Calculated properties

Within DFT-PBEsol, rhombohedral intermetallic Fe2CoPd3Ni2 (space group R3m) (pressurized to 1.5 GPa) is found to have a volume of 12.3 Å³/atom.

Within TM, RbCsSc2S4 (space group P-6m2) is found to have a volume of 24.7 Å³/atom.

Within DFT-PBEsol, rhombohedral Al7As2Sb5 (space group R3m) ((0001)-plane biaxial strain: -2%) is found to have a volume of 26.7 Å³/atom.

tetragonal intermetallic V5Ru3 (space group P4/mmm) was studied in PET-OMAD-S (machine-learned potential), where its volume equals 13.0 Å³/atom.

As measured, C8H4N2S2 (P21/c) has a volume of 11.69 Å³/atom (153 K, diffraction). Within r2SCAN+D3(BJ), monoclinic C8H4N2S2 (space group P21/c) is found to have a volume of 11.5 Å³/atom.

Within SevenNet-l3i5 (machine-learned potential), tetragonal Ga2S2Te (space group I41md) (uniaxial strain ε = -0.5% along [100]) is found to have a volume of 27.1 Å³/atom.

VMoS2Se2 (space group R3m) (-1.6% biaxial strain in the (0001) plane) was studied in r2SCAN+D3(BJ), where its volume equals 18.5 Å³/atom.

Within PET-OMat-S+D3(BJ) (machine-learned potential), monoclinic Ge3In4PbTe4 (space group Pm) ((001)-plane biaxial strain: +2.25%) is found to have a volume of 33.7 Å³/atom.